formula; symmetry; system; experimental value; theory; remark; result
zinc telluride; P6_222, hexagonal; -; "ZnTe (phase not stated): band gap = 2.26 eV (300 K, direct; zincblende and wurtzite not distinguished)"; GW (G₀W₀@PBE); -; calculated band gap Eg 0.9 eV
Zr2SrBaO6; P4/mmm, tetragonal; -; -; DFT (PBE); -; electron band mass 0.51 mₑ
CdZnSSe; P3m1; +1.2% biaxial strain in the (0001) plane; -; SevenNet-0 (machine-learned potential); -; min. optical phonon freq. at Γ (imag. as negative) 47.58 cm^-1
delta′-LiAl3; Pm-3m; +2.25% shear strain between [001] and [110]; -; CHGNet 0.3.0 (machine-learned potential); without LO-TO splitting; top zone-centre optical mode 349 cm^-1
Al2BN3; P3m1, trigonal; -; -; DFT (r2SCAN); -; "min. optical phonon freq. at Γ (imag. as negative) 127.9 cm^-1; mean electronic dielectric constant ε∞ 4.483; directionally averaged long-wavelength refractive index 2.117; birefringence (ne − no) -0.034"
WTiCN; Pmm2, orthorhombic; -; -; DFT (r2SCAN); doubtful: it includes the strain energy of another functional's geometry; formation energy from the elements -0.6 eV atom⁻¹
B2 HgMn; -; -3% isotropic strain within the (111) plane; unstrained HgMn (Pm-3m): volume = 18.38 Å³/atom (diffraction); MACE-MPA-0 (machine-learned potential); -; cell volume per atom 18 A^3/atom
NbHf2O6; P-3m1, trigonal; uniaxial ε_[1-100] = +1.5%, ε⊥ = 0; -; PET-OMAD-S (machine-learned potential); -; "strain energy per atom 2.953 meV atom⁻¹; applied uniaxial stress (σ > 0 for tension) 5.954 GPa"
GaAs; Fm-3m; on the lattice of InAs; -; DFT (PBE); -; "electronic DOS in a window of about ±0.2 eV centered on the Fermi energy 0.725 states/eV per atom; mean Fermi speed 8.198 10⁵ m/s"
gallium monosulfide; -; 2D sheet, uniaxially strained in-plane by +6%, normal to a shortest lattice vector; -; DFT (r2SCAN); -; "strain energy per atom 25.17 meV atom⁻¹; σ2D (uniaxial, tensile positive) 4.814 N/m"
diamond (carbon); -; -; bulk modulus = 442 GPa (cubic, 298 K); MACE-MPA-0 (machine-learned potential); -; B0 359 GPa
PtZrSi2; Pmma, orthorhombic; -; -; PET-OMat-S (machine-learned potential); -; cell volume per atom 17 A^3/atom
ordered GaSe0.75S0.25; -; 2D sheet; -; LAK; -; electron band mass 0.31 mₑ
TiZrSrBaO6; Pmm2, orthorhombic; -; -; rigid-ion Morse (force field); doubtful; cell volume per atom 13 A^3/atom
GaAlIn2P3As; Cm, monoclinic; -; -; DFT (PBEsol); without LO-TO splitting; top zone-centre optical mode 420 cm^-1
alpha-cristobalite SiO2; P41212; -; SiO2 (phase not stated): band gap = 8.8 eV; optB88-vdW; -; calculated band gap Eg 5.6 eV